DFT results

HSE06 fit to orders run on CsTlMnCl6 (space group F-43m), transition: Néel finished: mean-field T_N from exchange constants fitted to magnetic orderings in HSE06 = 55 K, Curie–Weiss temperature ΘCW from a spin-model fit to HSE06 energies of magnetic orders = -165 K, width of the magnon spectrum from mapping HSE06 energies of magnetic orders onto a spin model = 11 meV, magnon velocity from HSE06 energy mapping = 8.9 km/s
HSE06 fit to orders run on hexagonal nickel(II) oxide (space group P63/mmc, No. 194), transition: Néel finished: mean-field T_N from exchange constants fitted to magnetic orderings in HSE06 = 416 K, Curie–Weiss temperature ΘCW from a spin-model fit to HSE06 energies of magnetic orders = -349 K, width of the magnon spectrum from mapping HSE06 energies of magnetic orders onto a spin model = 123 meV, magnon velocity from HSE06 energy mapping = 36.6 km/s [lab value: NiO (Fm-3m): Curie-Weiss temperature -1310 K, highest magnon energy 117 meV (roughly, at 78 K, by inelastic neutron scattering, on a crystal with four domains)]
HSE06 fit to orders run on tetragonal BaSr2Tc3O9 (space group I4/mmm, No. 139), transition: Néel finished: mean-field T_N from exchange constants fitted to magnetic orderings in HSE06 = 1356 K, Curie–Weiss temperature ΘCW from a spin-model fit to HSE06 energies of magnetic orders = -1827 K, width of the magnon spectrum from mapping HSE06 energies of magnetic orders onto a spin model = 254 meV, magnon velocity from HSE06 energy mapping = 83.6 km/s
HSE06 fit to orders run on TaMoO4 (space group I41md), transition: Néel finished: mean-field T_N from exchange constants fitted to magnetic orderings in HSE06 = 89 K, Curie–Weiss temperature ΘCW from a spin-model fit to HSE06 energies of magnetic orders = -211 K, width of the magnon spectrum from mapping HSE06 energies of magnetic orders onto a spin model = 21 meV
HSE06 fit to orders run on orthorhombic Ba3SrCa4Re8O24 (space group Pmm2, No. 25), transition: Néel finished: mean-field T_N from exchange constants fitted to magnetic orderings in HSE06 = 1636 K, Curie–Weiss temperature ΘCW from a spin-model fit to HSE06 energies of magnetic orders = -1817 K, width of the magnon spectrum from mapping HSE06 energies of magnetic orders onto a spin model = 323 meV, magnon velocity from HSE06 energy mapping = 99.0 km/s
HSE06 fit to orders run on tetragonal CuBeO2 (space group P42/mmc, No. 131), transition: Néel finished: mean-field T_N from exchange constants fitted to magnetic orderings in HSE06 = 59 K, Curie–Weiss temperature ΘCW from a spin-model fit to HSE06 energies of magnetic orders = 14 K, width of the magnon spectrum from mapping HSE06 energies of magnetic orders onto a spin model = 63 meV, magnon velocity from HSE06 energy mapping = 7.8 km/s
HSE06 fit to orders run on orthorhombic Fe2GeO5 (space group Pmc21, No. 26), transition: Néel finished: mean-field T_N from exchange constants fitted to magnetic orderings in HSE06 = 1114 K, Curie–Weiss temperature ΘCW from a spin-model fit to HSE06 energies of magnetic orders = -1339 K
HSE06 fit to orders run on Ba4Mn2TaSbO11F (space group I41md), transition: Néel finished: mean-field T_N from exchange constants fitted to magnetic orderings in HSE06 = 212 K, Curie–Weiss temperature ΘCW from a spin-model fit to HSE06 energies of magnetic orders = 154 K, width of the magnon spectrum from mapping HSE06 energies of magnetic orders onto a spin model = 51 meV, magnon velocity from HSE06 energy mapping = 2.8 km/s
HSE06 fit to orders run on tetragonal MgVO2 (space group I41/amd, No. 141), transition: Néel finished: mean-field T_N from exchange constants fitted to magnetic orderings in HSE06 = 736 K, Curie–Weiss temperature ΘCW from a spin-model fit to HSE06 energies of magnetic orders = -1184 K, width of the magnon spectrum from mapping HSE06 energies of magnetic orders onto a spin model = 161 meV, magnon velocity from HSE06 energy mapping = 51.5 km/s
HSE06 fit to orders run on hexagonal lanthanum nickel manganite (space group P-62c, No. 190), transition: Néel finished: mean-field T_N from exchange constants fitted to magnetic orderings in HSE06 = 391 K, Curie–Weiss temperature ΘCW from a spin-model fit to HSE06 energies of magnetic orders = 85 K, width of the magnon spectrum from mapping HSE06 energies of magnetic orders onto a spin model = 130 meV, magnon velocity from HSE06 energy mapping = 13.4 km/s [lab value: LaMn0.5Ni0.5O3 (alloy, orthorhombic, Pnma): Curie-Weiss temperature 300 K]
HSE06 fit to orders run on monoclinic Fe2VO5 (space group C2/c, No. 15), transition: Néel finished: mean-field T_N from exchange constants fitted to magnetic orderings in HSE06 = 444 K, Curie–Weiss temperature ΘCW from a spin-model fit to HSE06 energies of magnetic orders = -106 K, width of the magnon spectrum from mapping HSE06 energies of magnetic orders onto a spin model = 68 meV, magnon velocity from HSE06 energy mapping = 14.1 km/s
HSE06 fit to orders run on CrSi2O5 (space group C2/m), transition: Néel finished: mean-field T_N from exchange constants fitted to magnetic orderings in HSE06 = 681 K, Curie–Weiss temperature ΘCW from a spin-model fit to HSE06 energies of magnetic orders = -767 K, width of the magnon spectrum from mapping HSE06 energies of magnetic orders onto a spin model = 86 meV, magnon velocity from HSE06 energy mapping = 33.8 km/s
HSE06 fit to orders run on Li2Fe2Ru2O9 (space group P3c1), transition: Néel finished: mean-field T_N from exchange constants fitted to magnetic orderings in HSE06 = 789 K, Curie–Weiss temperature ΘCW from a spin-model fit to HSE06 energies of magnetic orders = -669 K, width of the magnon spectrum from mapping HSE06 energies of magnetic orders onto a spin model = 197 meV, magnon velocity from HSE06 energy mapping = 17.0 km/s
HSE06 fit to orders run on orthorhombic terbium chromite (space group Pnma, No. 62), transition: Néel finished: mean-field T_N from exchange constants fitted to magnetic orderings in HSE06 = 116 K, Curie–Weiss temperature ΘCW from a spin-model fit to HSE06 energies of magnetic orders = -120 K, width of the magnon spectrum from mapping HSE06 energies of magnetic orders onto a spin model = 21 meV, magnon velocity from HSE06 energy mapping = 6.9 km/s [lab value: Curie-Weiss temperature -110 K (Cr sublattice)]
HSE06 fit to orders run on Ba2SnTcO6 (space group P4/mmm), transition: Néel finished: mean-field T_N from exchange constants fitted to magnetic orderings in HSE06 = 1151 K, Curie–Weiss temperature ΘCW from a spin-model fit to HSE06 energies of magnetic orders = -1360 K, width of the magnon spectrum from mapping HSE06 energies of magnetic orders onto a spin model = 212 meV, magnon velocity from HSE06 energy mapping = 71.0 km/s
HSE06 fit to orders run on tetragonal Li15Mn4O(PO4)3P4 (space group P-42m, No. 111), transition: Néel finished: mean-field T_N from exchange constants fitted to magnetic orderings in HSE06 = 1164 K, Curie–Weiss temperature ΘCW from a spin-model fit to HSE06 energies of magnetic orders = -2123 K, width of the magnon spectrum from mapping HSE06 energies of magnetic orders onto a spin model = 120 meV, magnon velocity from HSE06 energy mapping = 33.7 km/s
HSE06 fit to orders run on Mn2Fe2OsF15 (space group C2/c), transition: Néel finished: mean-field T_N from exchange constants fitted to magnetic orderings in HSE06 = 381 K, Curie–Weiss temperature ΘCW from a spin-model fit to HSE06 energies of magnetic orders = -392 K, width of the magnon spectrum from mapping HSE06 energies of magnetic orders onto a spin model = 50 meV, magnon velocity from HSE06 energy mapping = 14.4 km/s
HSE06 fit to orders run on monoclinic Fe3O2F5 (space group P21/c, No. 14), transition: Néel finished: mean-field T_N from exchange constants fitted to magnetic orderings in HSE06 = 654 K, Curie–Weiss temperature ΘCW from a spin-model fit to HSE06 energies of magnetic orders = -762 K, width of the magnon spectrum from mapping HSE06 energies of magnetic orders onto a spin model = 81 meV, magnon velocity from HSE06 energy mapping = 12.5 km/s
HSE06 fit to orders run on orthorhombic LaMoO3 (space group Pnma, No. 62), transition: Néel finished: mean-field T_N from exchange constants fitted to magnetic orderings in HSE06 = 557 K, Curie–Weiss temperature ΘCW from a spin-model fit to HSE06 energies of magnetic orders = -580 K, width of the magnon spectrum from mapping HSE06 energies of magnetic orders onto a spin model = 96 meV, magnon velocity from HSE06 energy mapping = 36.7 km/s